Simulation summary

| Crystal | Symmetry | experiment | Method | Remark | Result |
|---|---|---|---|---|---|
| Cs3RaCu4(SO4)8 | P1 | - | r²SCAN+U | the magnetic order is undecided | maximum local moment m_max 1.03 μB; net magnetization 0.05 T; E(lowest non-FM order) − E(FM) -7 meV per magnetic atom |
| NdMn4Si2 | Cmmm | - | DFT-r2SCAN | 4f moments left out | maximum local moment m_max 3.70 μB; net magnetization 0.00 T; magnitude of the spin polarisation P at the Fermi energy 0.00 % |
| Magnéli phase V5O9 | - | - | r²SCAN+rVV10 | - | maximum local moment m_max 1.28 μB; net magnetization 0.59 T; E(lowest non-FM order) − E(FM) 18 meV per magnetic atom |
| Ba6Rh | Pnma | - | DFT-r2SCAN | - | maximum local moment m_max 0.05 μB; net magnetization 0.00 T; magnitude of the spin polarisation P at the Fermi energy 0.00 % |
| InCrTeO6 | P-31c | - | r²SCAN+U+rVV10 | - | maximum local moment m_max 2.40 μB; net magnetization 0.00 T; E(lowest non-FM order) − E(FM) -6 meV per magnetic atom |
| Cr3Te4 | C2/m | ordered moment 2.68 μB (monoclinic, single crystal, for Cr, 3 K, field-dependent magnetization M(H)), saturation moment per atom 0.857 μB (approximate, printed per Cr atom) | DFT-r2SCAN | - | maximum local moment m_max 3.57 μB; net magnetization 0.66 T; magnitude of the spin polarisation P at the Fermi energy 99 %; E(lowest non-FM order) − E(FM) 30 meV per magnetic atom |
| PuNi3-type YNi3 | - | ordered moment 0.073 μB (for Ni, neutron diffraction), saturation moment per atom 0.03 μB (magnetic measurement) | DFT-r2SCAN | - | maximum local moment m_max 0.38 μB; net magnetization 0.14 T; magnitude of the spin polarisation P at the Fermi energy 36 %; E(lowest non-FM order) − E(FM) 4 meV per magnetic atom |
| U2O5 | C2/c | - | DFT-r2SCAN | - | maximum local moment m_max 0.87 μB; net magnetization 0.00 T; E(lowest non-FM order) − E(FM) -7 meV per magnetic atom |
| K4U3O10 | I4/mmm | - | DFT-r2SCAN | - | maximum local moment m_max 0.92 μB; net magnetization 0.00 T; E(lowest non-FM order) − E(FM) -7 meV per magnetic atom |
| Zr3Rh | I-42m | - | DFT-r2SCAN | the magnetic order is undecided | maximum local moment m_max 0.13 μB; net magnetization 0.04 T; magnitude of the spin polarisation P at the Fermi energy 6 %; E(lowest non-FM order) − E(FM) 2 meV per magnetic atom |
| NbMo2O6 | P42nm | - | r²SCAN+U | - | maximum local moment m_max 1.68 μB; net magnetization 0.00 T |
| HfFeP | Pnma | - | r²SCAN+rVV10 | - | maximum local moment m_max 2.09 μB; net magnetization 0.00 T; magnitude of the spin polarisation P at the Fermi energy 0.00 %; E(lowest non-FM order) − E(FM) -37 meV per magnetic atom |
| Ba2YCoO5 | P2_1/c | - | DFT-r2SCAN | - | maximum local moment m_max 2.70 μB; net magnetization 0.00 T; E(lowest non-FM order) − E(FM) -5 meV per magnetic atom |
| CaFeO(AsO4) | P212121 | - | DFT-HSE06 | - | maximum local moment m_max 3.86 μB; net magnetization 0.00 T; E(lowest non-FM order) − E(FM) -77 meV per magnetic atom |
| NaFe3O5 | Cmcm | - | r²SCAN+U | - | maximum local moment m_max 3.89 μB; net magnetization 0.00 T; E(lowest non-FM order) − E(FM) -181 meV per magnetic atom |
| Ca8Zr3RuO16 | C2/m | - | DFT-r2SCAN | the magnetic order is undecided | maximum local moment m_max 1.15 μB; net magnetization 0.06 T; E(lowest non-FM order) − E(FM) -1 meV per magnetic atom |
| CoSi26C27 | F-43m | - | DFT-r2SCAN | - | maximum local moment m_max 0.95 μB; net magnetization 0.02 T; magnitude of the spin polarisation P at the Fermi energy 100 %; E(lowest non-FM order) − E(FM) 63 meV per magnetic atom |
| 2H-vanadium(IV) telluride | P6_3/mmc | - | r²SCAN+rVV10 | - | maximum local moment m_max 1.22 μB; net magnetization 0.00 T; E(lowest non-FM order) − E(FM) -4 meV per magnetic atom |
| Ba24SnNb15O64 | R3m | - | DFT-r2SCAN | the magnetic order is undecided | maximum local moment m_max 0.33 μB; net magnetization 0.01 T; magnitude of the spin polarisation P at the Fermi energy 91 % |
| BaEuZr2O6 | P4/mmm | - | DFT-HSE06 | the magnetic order is undecided | maximum local moment m_max 6.90 μB; net magnetization 0.56 T; E(lowest non-FM order) − E(FM) 0.0 meV per magnetic atom |
| Mn2Al2Sb | C2/m | - | DFT-r2SCAN | - | maximum local moment m_max 3.18 μB; net magnetization 0.00 T; magnitude of the spin polarisation P at the Fermi energy 0.00 %; E(lowest non-FM order) − E(FM) -89 meV per magnetic atom |
| Hg8Cd15MoSe16S8 | P1 | - | r²SCAN+rVV10 | - | maximum local moment m_max 2.16 μB; net magnetization 0.00 T; magnitude of the spin polarisation P at the Fermi energy 0.00 %; E(lowest non-FM order) − E(FM) -9 meV per magnetic atom |
| Y15Ge16VO56 | Cm | - | DFT-r2SCAN | the magnetic order is undecided | maximum local moment m_max 1.51 μB; net magnetization 0.02 T |
| Gd3YO6 | Ia-3 | - | DFT-HSE06 | - | maximum local moment m_max 6.87 μB; net magnetization 0.00 T; E(lowest non-FM order) − E(FM) -3 meV per magnetic atom |